Within DFT-PBE, VMn3O8 [Pmmm] is found to have a DOS within ~0.4 eV of EF of 0.258 states/eV per atom, a degree of spin polarisation around EF of 24.17 % and a largest on-site spin moment of 2.400 μB.
Cu3CrMn2O6 [C2/m] was studied in PBE+U, where its largest on-site spin moment equals 4.000 μB.
scandium trichloride [R-3] was studied in PBE+D3(BJ) (remark: doubtful), where its cell volume per atom equals 25.8 Å³/atom. When it is measured, the volume is 26.11 Å³/atom (293 K, diffraction).
Within PW91, AlN [Fm-3m] (at 10 GPa) is found to have a computed Eg of 4.74 eV. As measured, AlN (phase not stated) at ambient pressure has a band gap of 6.28 eV (5 K, direct, optical absorption).
Sr2CdSn3O9 [P4/mmm] (under 4.5 GPa) was studied in DFT-r2SCAN, where its cell parameter a equals 4.016 angstrom, its length of lattice vector c equals 12.03 angstrom, its D_calc equals 6.741 g/cm3, its mean distance to the closest neighbouring atom equals 2.168 angstrom and its average Cd-site bond length (12 nearest neighbors) equals 2.822 angstrom.
Within PET-MAD-S 1.6 (machine-learned potential), Ta4C3Si [P63/mmc] is found to have a cell volume per atom of 12.3 Å³/atom.
Within HSE06@PBE, MgCd2HgSe4 [Pmm2] (-3% uniaxial strain along [010]) is found to have a computed lowest direct bandgap of 1.213 eV.
Within DFT-PBEsol, WMoO4 [Pnc2] is found to have a D_calc of 8.811 g/cm3, a mean distance to the closest neighbouring atom of 1.991 angstrom, a cell parameter a of 4.720 angstrom, a cell parameter along the b axis of 4.841 angstrom, a length of lattice vector c of 5.671 angstrom and an average Mo-site bond length (6 nearest neighbors) of 2.022 angstrom.